Computed values

With RPBE, we obtain for NiYSb in F-43m, #216 an E_form of -0.88 eV per atom.
With r2SCANh, we obtain for alpha′-Ga2S3 in Cc, #9 (remark: without LO-TO splitting) an ω_max(Γ) of 413 cm-1. As measured, it has a highest zone-centre phonon of 411 cm⁻¹ (powder, infrared spectroscopy).
Calculations on KLuW2O8 in C2/c with SCAN yield a longitudinal sound velocity of 4.64 km/s, a transverse speed of sound of 2.34 km/s and a Debye temperature of 328 K. As measured, it has a Debye temperature of 303 K (calorimetric, T^3 term of the low-temperature heat capacity).
Calculations on zircon-type VHoO4 with r2SCAN0 yield an average volume per atom of 12.9 Å³ per atom. Measurements on it find a volume of 13.30 Å³/atom (diffraction).
With HSE06, corrected for spin-orbit coupling, we obtain for AgTlSe2 in P-31m, #162 a calculated band gap of 0.00 eV. Measurements on AgTlSe2 (phase not stated) find a band gap of 0.72 eV.
Calculations on YAB (YAl3B4O12) with r2SCAN0 yield an average volume per atom of 8.8 Å³ per atom. In the lab, YAl3B4O12 (R32) shows a volume of 9.03 Å³/atom (diffraction).
With PBE, we obtain for Heusler SnMnPd2 a total magnetic moment per atom of 1.05 Bohr magnetons per atom. In experiments on SnMnPd2 (Fm-3m), the saturation moment per atom is 1.058 μB (saturation magnetisation).
Calculations on huntite-type GdFe3B4O12 with revPBE yield an average volume per atom of 10.6 Å³ per atom. When GdFe3B4O12 (R32) is measured, the volume is 9.87 Å³/atom (297 K, diffraction).